When zinc blende GeSi is calculated with PW91, the bulk modulus B0 is 75 GPa.
We ran DFT-PBEsol on wolframite InTaO4 (P2/c) and found that its bulk modulus B0 is 181 GPa. In experiments on it, the bulk modulus is 179 GPa (powder, X-ray diffraction under pressure).
When Mg4SiGe3N8 (P1) is calculated with PET-OMat-S (machine-learned potential), the bulk modulus B0 is 150 GPa.
We ran PET-OMat-S (machine-learned potential) on Ag2Au3Bi (R32, rhombohedral) and found that its bulk modulus B0 is 93 GPa.